Simulation summary

Formula & Symmetry & Case & experiment & Method & Remark & Result \\
\hline
NiCo$_2$Al$_3$ & P4/mmm, #123 & - & - & DFT-r2SCAN & - & volume 11 Å³ per atom \\
ordered In$_{0.25}$Ga$_{0.5}$Al$_{0.25}$Sb$_{0.5}$As$_{0.5}$ & Cm, #8 & -2% [001] uniaxial strain & - & DFT-HSE06 & - & unit cell dimension a 14.10 Å; unit cell dimension b 4.292 Å; c 7.244 Å; calculated density 5.191 g/cm3; average nearest-neighbor distance ⟨d$_{NN}$⟩ 2.525 Å; minimum distance from Al to its nearest neighbors 2.468 Å \\
Sr$_2$Ta$_2$O$_7$ & Cmcm, #63 & pressure: 5 GPa & Sr2Ta2O7 (Cmcm) at ambient pressure: band gap 4.6 eV & DFT-HSE06 & - & calculated lowest direct band-gap energy E$_{dir}$ 4.445 eV \\
Al8P3As4Sb & Pm & - & - & DFT-PBEsol & - & heat of formation -0.4 eV per atom \\
Al$_3$N$_2$P & I$\bar{4}$m2, #119 & - & - & DFT-HSE06 & - & Θ$_D$ (elastic) 739.9 K \\
NbIrCo & P63/mmc & at 12 GPa & - & DFT-PBEsol & - & lowest ω$_{opt}$(Γ) (< 0 if imaginary) 119.8 1/cm \\
RaAuTeF & P4/nmm & - & - & DFT-r2SCAN & - & volume 26 Å³ per atom \\
SrPt2ZnIn & I-4m2 & - & - & DFT (LDA) & - & volume 20 Å³ per atom \\
Sc$_2$AlN$_3$ & I4/mmm, #139 & +1.5% [001] uniaxial strain & - & DFT-HSE06 & - & mean ε$_{trans}$ -0.380 % \\
Cu$_5$As & Cmmm, #65 & - & - & DFT-PBEsol & - & bulk modulus B 151 GPa \\
RbNaS & F-43m & - & - & DFT-PBEsol & doubtful & directionally averaged hole effective mass (harmonic mean) 2.449 m₀ \\
ScLi$_2$Sb & P4/mmm, #123 & - & - & OFR2 & - & heat of formation -0.6 eV per atom \\